crystal  space group  system  functional  result  experiment
B₃N₂As  I4̄m2  uniaxial [001] strain of -2.4%  r²SCAN  volume per atom 8.1 Å^3/atom  -
LaHf2Zn  P4/mmm  -  PBEsol  bulk resistivity at room temperature 36.6 μΩ-cm  -
CaGa₂O₄  Cmcm  -  r²SCAN+D3(BJ)-ATM  volume per atom 10.3 Å^3/atom  CaGa2O4 (P21/c): volume = 13.29 Å³/atom (diffraction)
AgGaSTe  I2₁2₁2₁  -  MACE-MPA-0 (machine-learned potential)  modulus of rigidity (Hill average) 12.32 GPa; aggregate Young's modulus Y (VRH) 33.66 GPa; Poisson's ratio (Hill) 0.366; speed of sound (longitudinal, polycrystalline) 3.334 km/s; S-wave velocity of the polycrystalline material 1.533 km/s; θD from the mean sound velocity 172.1 K  -